Simulation summary

At the LDA level, the (100) surface of Mg5ZnO6 [C2/m] (6.4 Å film) shows an electron affinity (EA) of 2.5 eV.
At the GGA-PBE level, the (100) facet of Cu5Ir [C2/m] (thickness t = 12.5 Å) (remark: doubtful: it includes the strain energy of another functional's geometry) shows a surface energy σ of 1.4 J/m^2.
According to GGA-PBEsol, TaWO4 [Cmmm] has a unit cell dimension a of 7.004 Å, a unit cell dimension b of 7.048 Å, a unit cell dimension c of 2.760 Å, a D_calc of 10.45 g/cm3, an average nearest-neighbor distance of 1.994 Å and a minimum atomic pair distance r_min of 1.976 Å.
According to HSE06@PBE, the (100) surface of Cd2MgSe3 [I-4m2] (4.3 Å film) has a computed Eg (direct) of 2.989 eV.
At the GGA-PBE level, ordered PbSe0.2Te0.8 [I4/mmm] (remark: doubtful: it includes the strain energy of another functional's geometry) shows an enthalpy of formation of -0.4 eV/atom.
At the GGA-PBEsol level, Al substituting for Sn (next to 4 Sn) in Sn3Si7 [I-4m2] (6.67% Al) shows a DOS within ~0.4 eV of EF of 0.172 states/eV per atom.
According to LDA, Sc2YN3 [Immm] has a V/N of 12 Å³ per atom.
At the GGA-PBEsol level, the (001) facet of NiCo5 [P2/m] (thickness t = 18.0 Å) shows an average nearest-neighbor distance of 2.416 Å, a film thickness t from the outermost nuclear positions of 15.93 Å and a minimum atomic pair distance r_min of 2.391 Å.
At the LDA level, Si2CGe [R3m] (remark: doubtful) shows a DOS within ~0.4 eV of EF of 0.261 states/eV per atom.
At the GGA-PBE level, NaCl-type neodymium monoxide shows an enthalpy of formation of -2.9 eV/atom. Measurements on it find a formation enthalpy of -574.3 kJ/mol (rocksalt, powder, high temperature oxide melt solution calorimetry).
According to LDA, the (010) facet of Ga3P2As [Imm2] (thickness t = 11.7 Å) has a surface energy σ of 1.0 J/m^2.
According to GGA-PBEsol, Vac_{Bi} (q = 0) in BiAlNi6 [P4/mmm] (32 atoms per supercell) has a mean radial shift ⟨Δr⟩ of the defect's first neighbours (negative if inward) of -0.111 Å and a maximum atomic displacement in the host lattice of 0.188 Å.
At the HSEsol level, the (110) surface of orthorhombic tridymite (SiO2) [C2221] (13.1 Å film) shows a computed Eg (direct) of 3.171 eV. In experiments on bulk SiO2 (P42/mnm), the optical gap is 8.75 eV (single crystal, 290 K, optical absorption threshold).
At the AM05 level, the (010) facet of ordered In0.6Al0.2Ga0.2P [Cm] (thickness t = 8.1 Å) (remark: doubtful: it includes the strain energy of another functional's geometry) shows a surface energy σ of 0.7 J/m^2.
At the r²SCAN level, the (11-20) facet of Si3CGe2 [P3m1] (thickness t = 9.1 Å) (remark: doubtful: it includes the strain energy of another functional's geometry) shows a surface energy σ of 0.7 J/m^2.
According to LDA, molybdenum ditelluride [P2_1/m] has a DOS within ~0.4 eV of EF of 0.380 states/eV per atom.
According to r²SCAN, GaBNSb [Pmn2_1] has a V/N of 15 Å³ per atom.
At the r²SCAN level, Hf_{Sn} (q = 0) in Hf2CSn MAX phase (32 atoms per supercell) shows a DOS within ~0.4 eV of EF of 0.405 states/eV per atom.
At the LAK level, the (11-20) surface of LaYO3 [P3m1] (7.6 Å film) (remark: doubtful: it includes the strain energy of another functional's geometry) shows a surface energy σ of 1.2 J/m^2.
At the AM05 level, O_{i} (q = 0) in ordered Hf0.75Zr0.25O2 [I-42m] (relative to the pure elements, supercell of 24 atoms) (remark: doubtful: it includes the strain energy of another functional's geometry) shows a formation enthalpy of 2.1 eV.
At the PBE+D3(BJ) level, alpha-tin monoxide (+0.5% biaxial strain in the (001) plane) shows a DOS within ~0.4 eV of EF of 0.041 states/eV per atom.
According to GGA-PBEsol, ordered LaAl0.75Ga0.25O3 [R-3] (remark: doubtful) has a hole conductivity effective mass (directional harmonic mean) of 1.646 m_0.
At the r²SCAN level, Vac_{Se} (q = 0) in spinel MnSc2Se4 (28 atoms per supercell) (remark: doubtful: the moment doesn't fit the electron count, so bands are partly filled on this k-mesh) shows a computed largest eigenvalue gap in the neighborhood of the Fermi level of 1.029 eV and a computed HOMO-LUMO gap of 0.000 eV.
At the GGA-PBE level, hafnium monosilicide [P6_3/mmc] shows a DOS within ~0.2 eV of EF of 0.325 states/eV per atom.